tetragonal Au4Li2Y (I4/mmm) | r²SCAN | mean atomic volume 18.2 Å³ per atom
monoclinic CoLi2O4Si (Cm) | r2SCAN+U | mean atomic volume 10.2 Å³ per atom
Zr3Zn (Pm-3m) | DFT-LDA | mean atomic volume 19.1 Å³ per atom
MgNiTc2O6 (R32) | r2SCAN+U | mean atomic volume 10.5 Å³ per atom
trigonal Ba3O9Pa2Sr (P-3m1) | r²SCAN | mean atomic volume 18.1 Å³ per atom
tetragonal Cl4K2Pd (P4/mmm) | r²SCAN | mean atomic volume 29.2 Å³ per atom [experiment: volume 28.77 Å³/atom (diffraction)]
LiMn4Sb3 (I-4m2) | r2SCAN+rVV10 | mean atomic volume 24.6 Å³ per atom
orthorhombic B2FeMoRe (Cmmm) | GGA-PBE | mean atomic volume 10.3 Å³ per atom
hexagonal B5Ca3Ru6 (P-6m2) | r²SCAN | mean atomic volume 13.8 Å³ per atom
hexagonal B2K3Nb3O12 (P-62m) | r²SCAN | mean atomic volume 13.2 Å³ per atom [experiment: volume 13.29 Å³/atom (diffraction)]
Mn5F16 (P-1) | r2SCAN+U | mean atomic volume 13.1 Å³ per atom
HfTa4C5 (P63/mmc) | r²SCAN | mean atomic volume 11.5 Å³ per atom